First-principles data

According to PBE0, MgTe2O5 (space group Pbcn) has a volume of 14.6 Å³ per atom. When it is measured, the volume is 14.44 Å³/atom (295 K, diffraction).

At the PBE level, CASN (space group Cc, No. 9) shows a volume of 11.9 Å³ per atom.

According to PET-OMat (a learned potential that was trained on PBE), at its own relaxed structure and not DFT's, AlB2-type hafnium diboride (space group P6/mmm, No. 191) has a volume of 9.9 Å³ per atom. In experiments on it, the volume is 9.90 Å³/atom (diffraction).

According to revPBE+D3, PdTe2 (space group P-3m1) has a volume of 23.2 Å³ per atom. When it is measured, the volume is 23.90 Å³/atom (113 K, diffraction).

According to rVV10, monoclinic CuF2 (space group P21/c) has a volume of 12.0 Å³ per atom. Measurements on CuF2 (P21/c) find a volume of 11.57 Å³/atom (diffraction).

According to revTPSS, barium aluminum selenide (BaAl₄Se₇) (space group Pc, No. 7) has a volume of 26.5 Å³ per atom. In the lab, it shows a volume of 25.32 Å³/atom (93 K, diffraction).

At the PBEsol level, NdB6 (space group Pm-3m) shows a volume of 9.9 Å³ per atom. As measured, it has a volume of 10.05 Å³/atom (diffraction).

According to PBE, manganese germanium diphosphide chalcopyrite has a volume of 20.3 Å³ per atom.

At the r2SCAN level, fluorite europium difluoride shows a volume of 16.3 Å³ per atom. As measured, EuF2 (Fm-3m) has a volume of 16.23 Å³/atom (diffraction).

According to vdW-DF2, lithium palladium boride (Li₂Pd₃B) (space group P4₃32, No. 212) has a volume of 14.2 Å³ per atom. When it is measured, the volume is 12.83 Å³/atom (diffraction).

According to r²SCAN+D4, layered monoclinic germanium(IV) sulfide has a volume of 26.1 Å³ per atom. When it is measured, the volume is 25.78 Å³/atom (diffraction).

According to PET-OMat (a learned potential that was trained on PBE), at its own relaxed structure and not DFT's, tellurium tetrachloride (space group C2/c, No. 15) has a volume of 38.1 Å³ per atom. Measurements on it find a volume of 29.59 Å³/atom (173 K, diffraction).